Simulation summary

- 6H-SiC (P63mc), at 5 GPa: DFT-PBEsol (remark: without LO-TO splitting) highest zone-center phonon frequency 953 cm⁻¹ [lab value: SiC (3-layer polytype, F-43m) at ambient pressure: highest zone-centre phonon = 795 cm⁻¹ (Raman)]
- β-arsenic telluride (R-3m), +1.6% biaxial strain in (0001), no Poisson relaxation: DFT (LDA) (remark: without LO-TO splitting) highest zone-center phonon frequency 191 cm⁻¹ [lab value: unstrained As2Te3 (R-3m): highest zone-centre phonon = 198.3 cm⁻¹ (powder, 295 K, Raman scattering)]
- Zr4MgSn (I422), keeping the Zr4AlSn lattice: DFT-r2SCAN resistivity at 300 K 75.0 μΩ cm
- Mg2BN2Br (C2/c): DFT-r2SCAN formation energy -1.30 eV per atom
- CaMg2SeS2 (Immm): DFT-r2SCAN hole mass (harmonic mean over directions) 0.502 m_e, highest zone-centre vibration of the computed cell 289.0 cm⁻¹, energy of mixing from CaMg2S3 and CaMg2Se3 in the Immm structure 9.450 meV/atom
- Mg2CdZnTe4 (Pmm2), shear strain of +1.12% between the [010] and [100] directions: MN12-SX calculated band gap 2.35 eV
- InGa3AlN5 (R3m), -0.8% equibiaxial strain in (0001): DFT-HSE06 calculated smallest direct gap 1.958 eV, energy relative to the unstrained cell 2.006 meV/atom, mean in-plane stress, positive in tension -3.403 GPa
- KAgSiF6 (P312): DFT-PBEsol formation energy -2.68 eV per atom
- MgYSn2 (P4/mmm): DFT-HSE06 volume 24.6 Å³ per atom
- Hf2SSe2Te (P3m1), keeping the Ge2SSe2Te lattice: rev-vdW-DF2 density of states within about 0.2 eV of the Fermi level 0.243 states/eV per atom
- MnCo2Al4 (R-3m): r2SCAN+rVV10 (remark: not the ground state) net magnetic moment 0.49 μB per atom
- CaCd4Se4Te (Cm): DFT-r2SCAN volume 24.8 Å³ per atom
- AsP5 (Cm): MACE-MPA-0+D3(BJ) (machine-learned potential) formation energy 0.03 eV per atom
- Ba2Au2Sn (Immm), +3% equibiaxial strain in (100): DFT-r2SCAN (remark: doubtful) energy relative to the unstrained cell 10.19 meV/atom
- anti-ThCr2Si2-type La2BiO2, -1.6% equibiaxial strain in (001): SevenNet-l3i5 (machine-learned potential) lowest optical phonon at the zone centre (negative if imaginary) 55.53 cm⁻¹
- Y6InAgZn4 (I4/mmm): WC density of states within about 0.4 eV of the Fermi level 0.867 states/eV per atom
- Zr2FeRh (Cmmm): MACE-MPA-0 (machine-learned potential) volume 16.9 Å³ per atom
- ScAlB2N4 (Pm): SevenNet-0 (machine-learned potential) lowest optical phonon at the zone centre (negative if imaginary) 163.2 cm⁻¹
- Y3AlC (Pm-3m): DFT-r2SCAN shear modulus (Hill average) 69.75 GPa, Young's modulus (Hill average) 163.8 GPa, elastic constant C11 184.4 GPa, elastic constant C12 33.40 GPa, elastic constant C44 66.16 GPa, Poisson's ratio (Hill average) 0.174
- Zr6Ta3Ir2Rh (Cmmm), +2.25% biaxial strain in the (100) plane, other dimensions held: PET-OMAD-S (machine-learned potential) (remark: without LO-TO splitting) highest zone-center phonon frequency 195 cm⁻¹
- orthorhombic tridymite (silica) (C222_1), -2% strain applied along the [001] axis: DFT (LDA) volume 14.4 Å³ per atom [lab value: unstrained SiO2 (C2221): volume = 15.08 Å³/atom (diffraction)]
- NbGaF6 (P312), +0.8% equibiaxial strain in (0001): DFT-PBEsol (remark: doubtful) volume 18.8 Å³ per atom
- Sr2Lu2Cu2Se3S3 (Cm), +3% uniaxial strain along [010]: HSE03+SOC calculated band gap 1.92 eV
- ZnSb2 (Immm), keeping the MgSb2 lattice: HSEsol+SOC calculated band gap 0.00 eV
- HfTi2Rh2NiAl3 (Amm2): r2SCAN+rVV10 volume 15.1 Å³ per atom
- NbMo (Cmm2): PET-OMAD-S (machine-learned potential) bulk modulus 199 GPa
- Pt2NiAl (P4/mmm): MACE-MPA-0 (machine-learned potential) elastic constant C44 111.0 GPa, Poisson's ratio (Hill average) 0.313, longitudinal speed of sound in a polycrystal 4.825 km/s, transverse speed of sound in a polycrystal 2.519 km/s, elastic Debye temperature 349.4 K
- zinc-blende ZnS, -0.5% equibiaxial strain in (111): PBEsol+D3 volume 18.6 Å³ per atom [lab value: unstrained ZnS (F-43m): volume = 19.84 Å³/atom (diffraction)]
- Rb2LiBi (Cmcm), -1% equibiaxial strain in (001): DFT-PBEsol lowest optical phonon at the zone centre (negative if imaginary) 38.90 cm⁻¹
- Pt2Ge2TeS (P2_1): DFT-r2SCAN mean electron effective mass 0.35 electron masses
- AsP3 (P1): HSE12 calculated band gap 0.00 eV
- Ca3NSb (P6_3/mmc): r2SCAN+D4+SOC volume 23.8 Å³ per atom [lab value: Ca3NSb (Pm-3m): volume = 22.87 Å³/atom (diffraction)]